Simulation summary

crystal	symmetry	system	measured	functional	result
Cu18Co4Te15	P4mm	-	-	r²SCAN	energy of formation 0.02 eV per atom
PtPa	Cmcm, #63	elements: metals	-	r²SCAN	energy of the cheapest swap of two unlike atoms 2.76 eV
ZrMo2O8	C2/c	interstitial K	-	r²SCAN, against HSE06's band edges	defect's donor level, below the conduction-band bottom 0.78 eV; defect's deepest level, from the nearer band edge 0.78 eV
zinc-blende GaSb	F-43m, #216	-	electronic permittivity 14.44	r²SCAN	electronic permittivity by r2SCAN 15.73
Na2Li6Ir6As7	P-6	-	-	r²SCAN+rVV10	volume 15.6 Å³ per atom
Ga8Te3S5	R3m, #160	-	-	optB86b-vdW	density 4.52 g/cm³; energy above competing phases 58 meV/atom
Co2TaSbO6	P-3	-	-	r²SCAN+U+rVV10	shear modulus 37 GPa; Young's modulus 92 GPa
Lu7HfW11SbO48	P1	-	-	HSE	theoretical band gap 4.99 eV